Benchmark for monoclinic K3Fe(CN)6 (P21/c)

Volume. Calculations give 18.2 Å³/atom with r2SCAN. In the lab it is 18.33 Å³/atom (diffraction).

Density. Calculations give 1.88 g/cm³ with r2SCAN. Measurements give 1.85 g/cm³ (monoclinic, 298 K), 1.89 g/cm³ (monoclinic), 1.858 g/cm³ (monoclinic) and 1.84 g/cm³ (monoclinic).